Simulation summary

Na3Sr3AsSb2 (space group P-62m), in the Na3Ba3AsSb2 lattice | HSE06 hybrid DFT | frequency of the lowest Γ-point optical mode (negative values denote imaginary frequencies) 63.40 1/cm
ZnHgSTe (space group Pmm2) | r2SCAN meta-GGA (remark: doubtful: the gap is so narrow that the bands may be crossed or inverted) | calculated band gap 0.10 eV
Sr5Sb2OTe (space group P4/mmm), on the lattice of Ba5Sb2OTe | r2SCAN meta-GGA | calculated min. direct gap 1.527 eV
MgHgZnCdTe4 (space group Cm), -2% biaxial strain in the (010) plane | HSE06 hybrid DFT | calculated min. direct gap 1.398 eV | strain-induced change in total energy 5.528 meV per atom | average in-plane stress (tensile positive) -1.308 GPa
InGaGe2O7 (space group Imma) | r2SCAN+D3(BJ) | volume 9.9 A^3/atom
Hf2CO (space group P4/mmm) | r2SCAN meta-GGA | electronic DOS in a window of about ±0.2 eV centered on the Fermi energy 0.324 states/eV per atom | ⟨v_F⟩ 8.187 10⁵ m/s
NbZrC (space group P3m1) | MS2 (remark: doubtful: it includes the strain energy of another functional's geometry) | formation energy per atom -0.55 eV/atom
YTl2BiSe2S2 (space group P2/m) | LAK | calculated band gap 1.35 eV
BiSbS3 (space group P2_1/m) | r2SCAN meta-GGA | frequency of the lowest Γ-point optical mode (negative values denote imaginary frequencies) -91.76 1/cm
La2Rh3Au (space group R-3m) | HISS+SOC | calculated band gap 0.00 eV
Be2ZnCd3Te6 (space group P1) | HISS | aggregate compressional wave velocity V_P 3.810 km/s | transverse elastic wave velocity in the polycrystal 2.071 km/s | θ_D from elastic constants 224.0 K
MnCo2Sn (space group Fm-3m), -3% equibiaxial strain in (001) | r2SCAN meta-GGA | net magnetization 1.29 μ_B/atom [expt.: unstrained MnCo2Sn (Fm-3m): saturation moment per atom 1.27 μB (saturation magnetisation)]
Rb2TiBr6 (space group Fm-3m) | r2SCAN meta-GGA | static dielectric constant ε_0 8.3
Sc2V2O7 (space group C2/m) | DFT (PBEsol) | calculated band gap 0.18 eV
NaBaTeF (space group P4/nmm) | N12 | volume 27.1 A^3/atom
In5GaAs2Sb4 (space group C2) | HISS | calculated band gap 0.51 eV
Rh2CoAl3 (space group P-3m1) | r2SCAN meta-GGA | phonon-limited basal-plane resistivity at 300 K 4.284 uOhm cm | phonon resistivity ρ_ph parallel to c at T = 300 K 4.219 uOhm cm | electron-phonon coupling strength λ 0.092 | electron mean free path (EMFP) at 300 K 60.64 nm
Mg5Se2Te3 (space group I-4m2), +0.8% uniaxial strain along [001] | r2SCAN meta-GGA | strain-induced change in total energy 0.134 meV per atom | axial stress under uniaxial loading (tensile positive) 0.178 GPa
La3Y3Bi3Te2Se (space group Cm), at a pressure of 1 GPa | r2SCAN meta-GGA | frequency of the lowest Γ-point optical mode (negative values denote imaginary frequencies) 51.94 1/cm
RbLiSe (space group P4/nmm) | DFT (PBEsol) (remark: without LO-TO splitting) | ω_max(Γ) 359 1/cm
Zr2Co2Zn (space group C2/m) | r2SCAN meta-GGA | cell parameter a 8.424 Å | b-axis length 5.194 Å | c 4.069 Å | density ρ 7.789 g/cc | average nearest-neighbour interatomic distance 2.467 Å | average distance between Zn and its 4 nearest neighbours 2.487 Å
zinc-blende AlAs | r2SCAN meta-GGA | cell parameter a 5.677 Å | density ρ 3.700 g/cc | average nearest-neighbour interatomic distance 2.458 Å | shortest As–X distance (X in the first shell) 2.458 Å | first-shell As bond distance (max.) 2.458 Å [expt.: a = 5.63 Å (cubic), density 3.72 g/cm³]
La2RhAu (space group Amm2) | PET-MAD-S 1.6 (machine-learned potential) | formation energy per atom -0.83 eV/atom
ScAl4P3Se3 (space group Pmm2) | r2SCAN meta-GGA | volume 23.8 A^3/atom